DFT results

Q: What does WC give for tetragonal bismuth orthoarsenate [I4$_{1}$/a]?
A: The cell volume per atom is 13 Å³ per atom.
Measurements on it find a volume of 12.58 Å³/atom (diffraction).

Q: What does r²SCAN+SOC give for monoclinic SrCaMgTe$_{3}$ [C2/c]?
A: The calculated E$_{g}$ is 1.9 eV.

Q: What does HSE06 hybrid DFT give for tetragonal Fr$_{2}$MoOCl$_{5}$ [I4mm]?
A: The calculated E$_{g}$ is 2.7 eV.

Task: estimate the DFT (PBEsol) result for hexagonal Zr$_{4}$GaSnC$_{2}$ [P-6m2].
Answer: calculated E$_{g}$ 0.0 eV

Q: What does DFT (PBEsol) give for monoclinic ordered CsCuTe$_{0.25}$Se$_{0.75}$ [Cm]?
A: The modulus of rigidity (Hill average) is 5.80 GPa, the aggregate Young's modulus Y (VRH) is 15.42 GPa, the maximum zone-centre phonon frequency ω$_{max}$ of the modelled cell is 331.1 cm⁻¹, the mixing energy relative to CsCuSe and CsCuTe in the Cmcm structure is 4.016 meV/atom, the ν (Hill average) is 0.330 and the longitudinal sound speed in the polycrystalline material is 2.294 km s⁻¹.

Task: estimate the DFT (PBEsol) result for HfPd2Ni [I4/mmm].
Answer: formation enthalpy -0.7 eV atom⁻¹

Task: estimate the optPBE-vdW result for triclinic ordered Hf$_{0.5}$Zr$_{1.5}$Sb [P1].
Answer: formation enthalpy -0.6 eV atom⁻¹

Q: What does PBEsol+D3(BJ) give for cristobalite-type PNO [I2$_{1}$2$_{1}$2$_{1}$]?
A: The calculated E$_{g}$ is 5.0 eV.

Task: estimate the HSE06 hybrid DFT result for NiB4 [R-3m].
Answer: cell volume per atom 7 Å³ per atom

Task: estimate the vdW-DF-C09 result for orthorhombic Zr$_{3}$WN$_{4}$ [Pmm2].
Answer: calculated E$_{g}$ 0.0 eV

Task: estimate the DFT (PBEsol) result for trigonal Ca$_{3}$HgZn$_{2}$Te$_{6}$ [P3m1].
Answer: calculated lowest direct bandgap 0.603 eV

Task: estimate the DFT-LDA result for orthorhombic IrPt$_{2}$Ag [Pmmm] (on the lattice of IrPt2Cu).
Answer: calculated E$_{g}$ 0.0 eV

Q: What does BLYP give for RhCuTe4 [P2/m] (at 8 GPa)?
A: The average DOS within approximately ±0.2 eV of the Fermi level is 0.448 states/eV per atom.

Task: estimate the DFT (PBEsol) result for hexagonal YNiSi [P-6m2] (on the lattice of YAuSi).
Answer: net spin moment 0.0 μ_B/atom

Task: estimate the HISS result for Ni2Al [Cmc21].
Answer: average DOS within approximately ±0.2 eV of the Fermi level 0.305 states/eV per atom

Task: estimate the WC result for monoclinic Nb$_{6}$C$_{3}$N$_{2}$ [C2/m].
Answer: average DOS within approximately ±0.4 eV of the Fermi level 0.399 states/eV per atom

Task: estimate the SevenNet-0 (machine-learned potential) result for Ba4MgZn [P4/mmm].
Answer: modulus of rigidity (Hill average) 6.05 GPa, aggregate Young's modulus Y (VRH) 15.73 GPa, C$_{11}$ 22.80 GPa, C$_{12}$ 5.37 GPa, C$_{13}$ 9.05 GPa and C$_{33}$ 25.90 GPa

Q: What does MACE-MPA-0 (machine-learned potential) give for tetragonal MgRhCu$_{2}$ [I4/mmm] (remark: doubtful: it relaxed to a cell whose proportions differ from the given one's by over 8%)?
A: The formation enthalpy is -0.2 eV atom⁻¹.

Q: What does SOGGA give for monoclinic LaY$_{2}$Cu$_{3}$O$_{6}$ [C2/m] (remark: doubtful)?
A: The average electron effective mass is 0.73 m0.

Q: What does r2SCAN meta-GGA give for cubic Nb$_{6}$MoSn [Pm-3]?
A: The cell volume per atom is 18 Å³ per atom.

Q: What does HSE06 hybrid DFT give for monoclinic ordered Ga$_{0.5}$Al$_{0.5}$As [P2/m]?
A: The calculated E$_{g}$ is 0.7 eV.

Q: What does HSE06 hybrid DFT give for orthorhombic ordered GaP$_{0.25}$As$_{0.75}$ [Amm2]?
A: The calculated E$_{g}$ is 1.7 eV.
In the lab, GaP0.25As0.75 (alloy, F-43m) shows a band gap of 1.72 eV (film, photoluminescence).

Q: What does DFT (PBEsol) give for tetragonal platinous sulfide?
A: The modulus of rigidity (Hill average) is 33.82 GPa, the aggregate Young's modulus Y (VRH) is 94.33 GPa, the C$_{11}$ is 211.2 GPa, the C$_{12}$ is 66.19 GPa, the C$_{13}$ is 139.7 GPa and the C$_{33}$ is 326.8 GPa.

Q: What does r2SCAN meta-GGA give for cubic ScLaZnIn [F-43m]?
A: The ρ(300 K) is 60 micro-ohm cm.

Task: estimate the DFT (PBEsol) result for triclinic In$_{4}$AlGaP$_{2}$Sb$_{4}$ [P1].
Answer: longitudinal sound speed in the polycrystalline material 4.102 km s⁻¹, transverse elastic wave velocity in the polycrystal 2.259 km s⁻¹ and elastic-constant Debye temperature T$_{D}$ 243.3 K

Task: estimate the HISS+SOC result for BiSbOS2 [P4/nmm] (+1.5% biaxial strain in the (001) plane).
Answer: calculated lowest direct bandgap 0.588 eV

Q: What does r2SCAN meta-GGA give for tetragonal indium orthotantalate [I4$_{1}$/a]?
A: The ρ is 8.696 g cm⁻³, the average nearest-neighbor distance is 1.940 Å, the cell parameter a is 5.052 Å, the lattice parameter c is 10.77 Å and the average of the 8 shortest interatomic distances from the In site is 2.283 Å.

Task: estimate the r2SCAN meta-GGA result for orthorhombic Ca$_{2}$Ir$_{2}$Ag [Immm].
Answer: cell volume per atom 21 Å³ per atom

Task: estimate the sX-LDA result for alpha-germanium(II) selenide.
Answer: calculated lowest direct bandgap 1.121 eV
In the lab, GeSe (Pnma) shows a smallest direct gap of 1.15 eV (single crystal, room-temperature absorption).

Q: What does optPBE-vdW give for Sr2CN2F2 [P-3m1] (+0.5% uniaxial strain along [1-100])?
A: The calculated lowest direct bandgap is 3.596 eV.

Q: What does r2SCAN meta-GGA give for rhombohedral ordered Sc$_{0.4}$In$_{0.4}$Al$_{0.2}$N [R-3m] (at 3 GPa)?
A: The lowest q = 0 optical phonon frequency ν$_{opt}$ (minus sign if imaginary) is 99.18 cm⁻¹, the orientation-averaged phonon thermal conductivity at 300 K is 9.413 W m-1 K-1, the lattice thermal conductivity perpendicular to the c axis at 300 K is 10.57 W m-1 K-1, the κ$_{ph}$ ∥ c at 300 K is 7.102 W m-1 K-1 and the Tr(κ$_{L}$)/3 at 300 K with zero isotopic mass variance is 9.422 W m-1 K-1.

Q: What does PET-OMAD-S+D3(BJ) (machine-learned potential) give for rhombohedral CsRb$_{2}$Au$_{3}$As$_{2}$ [R-3m]?
A: The formation enthalpy is -0.4 eV atom⁻¹.